intermetallic HoPtBi [F$\bar{4}$3m] was studied in DFT (PBEsol), where its V/N equals 25 Å³/atom. Within GLLB-SC, ordered Ba$_{0.5}$Sr$_{0.5}$HfO$_3$ [P4/mmm] (+1.2% shear deformation between [110] and [001]) is found to have a computed band-gap energy of 6.7 eV. cubic gallium(III) arsenide was studied in GW (G₀W₀@PBE), where its computed direct band gap equals 0.990 eV. Measurements on it find a band gap of 1.42 eV (300 K, bulk). Within DFT (PBEsol), ZrTi$_2$Si$_3$O$_{12}$ [P1] is found to have a formation energy per atom of -3.0 eV/atom. Within r2SCAN meta-GGA, intermetallic TaMoCo$_6$ [P$\bar{6}$m2] (-1.5% (0001) biaxial strain) is found to have an average DOS within approximately ±0.2 eV of the Fermi level of 0.889 states/eV per atom, an energy relative to the unstrained structure of 9.676 meV per atom and a mean biaxial stress (tension positive) of -9.381 GPa. Within DFT (PBEsol), monoclinic gallium sesquisulfide is found to have a computed direct band gap of 1.798 eV. Measurements on it find a band gap of 3.2 eV. ordered AlP$_{0.5}$As$_{0.5}$ [Cm] was studied in PET-MAD-S 1.6 (machine-learned potential), where its compression modulus equals 73 GPa. PbSiC$_2$ [P6$_3$mc] was studied in DFT (PBE), where its a-axis length equals 3.417 Å, its lattice parameter c equals 11.37 Å, its theoretical density equals 7.495 g/cc and its mean distance to the closest neighbouring atom equals 1.982 Å. Within DFT (PBE), ordered PbZr$_{0.5}$Ti$_{0.5}$O$_3$ [P4mm] (-3% uniaxial strain parallel to [110]) is found to have an a-axis length of 3.919 Å, a lattice parameter c of 9.528 Å, a theoretical density of 7.371 g/cc, a mean distance to the closest neighbouring atom of 2.054 Å, a d$_{min}$(Ti–first shell) of 1.749 Å and a maximum first-shell Ti–neighbour separation r$_{max}$ of 1.749 Å. Within GFN1-xTB (tight binding), ordered Ge$_{0.25}$Si$_{0.75}$ [R3m] is found to have a lowest zone-centre optic mode frequency (negative when imaginary) of 79.36 1/cm. Within DFT (PBE), ordered In$_{0.25}$Ga$_{0.25}$Al$_{0.5}$N [Pm] (+3% shear deformation between [001] and [010]) is found to have a mean distance to the closest neighbouring atom of 1.936 Å, a d$_{min}$(Al–first shell) of 1.854 Å and a maximum first-shell Al–neighbour separation r$_{max}$ of 1.970 Å. α-silicon nitride (-2% uniaxial strain parallel to [1$\bar{1}$00]) was studied in r2SCAN meta-GGA, where its V/N equals 10 Å³/atom. As measured, unstrained Si3N4 (P31c) has a volume of 10.49 Å³/atom (diffraction). Within r²SCAN+D3(BJ), copper monoselenide [P6$_3$mc] is found to have an average DOS within approximately ±0.2 eV of the Fermi level of 0.715 states/eV per atom, a mean Fermi velocity ⟨v$_F$⟩ of 5.006 10⁵ m/s and an energy relative to the P63/mmc phase of 13.90 meV per atom. layered hexagonal aluminum nitride (+2.4% uniaxial strain parallel to [0001]) was studied in DFT (PBE), where its ⟨ε$_⊥$⟩ equals -0.566 %. Within r2SCAN meta-GGA, ordered TiSi$_{0.5}$Ge$_{0.5}$O$_4$ [Imm2] (lattice fixed to that of Sn$_2$SiGeO$_8$) is found to have a harmonic mean of the directional hole effective masses of 1.741 m₀. Ge2SiC [R3m] was studied in DFT-LDA, where its a-axis length equals 3.529 Å, its lattice parameter c equals 17.65 Å, its theoretical density equals 4.850 g/cc and its mean distance to the closest neighbouring atom equals 2.037 Å.